DFT results

At the DFT (r2SCAN) level, the (10-10) KBa2BiFe4O10 surface in P63mc, no. 186 (remark: may be polar) shows a surface energy γ of 1.06 J m⁻².
According to r²SCAN+rVV10, GeSi2Se6 in C2/c, no. 15 has an enthalpy of formation of -0.43 eV atom⁻¹.
At the r²SCAN+U level, CoMnO2 in Pna21, no. 33 shows an enthalpy of formation of -1.60 eV atom⁻¹.
At the DFT (r2SCAN) level, CuCd2AlSe4 in I-42m, no. 121 shows a magnetic moment per atom of 0.00 μ_B/atom.
According to DFT (r2SCAN), the (11-2) Zr4RuSi4 surface in C2/m, no. 12 has a vacuum work function of 4.27 eV.
According to AFQMC on cohesion (with the RPA's size correction), CaMgBe4P4 in P2/m has an atomisation energy per atom calculated with AFQMC of 3.88 eV atom⁻¹ and a relative correlation contribution to the cohesive energy of 37 %.
According to DFT (r2SCAN), Co2Rh in Fd-3m, no. 227 has a bulk modulus K of 231 GPa.
According to r²SCAN+rVV10, AgGaSnO2 in I212121 has an enthalpy of formation of -0.93 eV atom⁻¹.
At the DFT (r2SCAN) level, Zn3PoO6 in R3, no. 146 shows a mean atomic volume of 11.3 Å3/atom.
At the r²SCAN+DMFT at 600 K with a fixed double counting level, La5Ru2Bi in I4/mcm, no. 140 shows a magnetic-ion contribution to the states at the poorer edge of the DMFT gap (0 if there is no gap or a wide band sets it) of 0.00 %.
According to r²SCAN+rVV10, CsSb in P212121 has a mean atomic volume of 46.3 Å3/atom. Experimentally, it has a volume of 46.16 Å³/atom (diffraction).
At the DFT (r2SCAN) level, Ta2WMn5Al in Imma, no. 74 shows an enthalpy of formation of -0.10 eV atom⁻¹.